{"formula": "AgFeF4", "sg": "R3", "xc": "r2SCAN", "density [g/cm³]": 4.97, "cohesive energy per atom [eV atom⁻¹]": 3.97}
{"formula": "Fe2CoGe", "sg": "F-43m", "xc": "r2SCAN", "site magnetic moment (max.) [μB]": 2.84, "net magnetization [T]": 1.49, "magnitude of the spin polarization at the Fermi level [%]": 40, "energy gain of the FM state over the most stable alternative spin configuration [meV per magnetic atom]": 100, "measured": "saturation moment per atom = 1.35 μB (polycrystal, 5 K, SQUID magnetometry at 5 T)"}
{"formula": "K3FeO4", "sg": "No. 62", "xc": "r2SCANh", "E_f [eV atom⁻¹]": -1.6}
{"formula": "MnHPO4", "sg": "Cm", "xc": "r2SCAN+U", "volume [A^3/atom]": 12}
{"formula": "HfAuAl", "sg": "No. 160", "xc": "r2SCAN", "E_f [eV atom⁻¹]": -0.5}
{"formula": "NaCl-type ZrSe", "case": "spin-restricted", "xc": "PBE", "density [g/cm³]": 6.86, "cohesive energy per atom [eV atom⁻¹]": 5.42, "N(E_F) [per eV per atom]": 0.82}
{"formula": "Li4CaAs2", "sg": "No. 166", "xc": "HSE06", "theoretical energy band gap [eV]": 1.6}
{"formula": "SnV3N3", "sg": "R-3c", "xc": "r2SCAN", "magnetization M [μB per atom]": 0.0}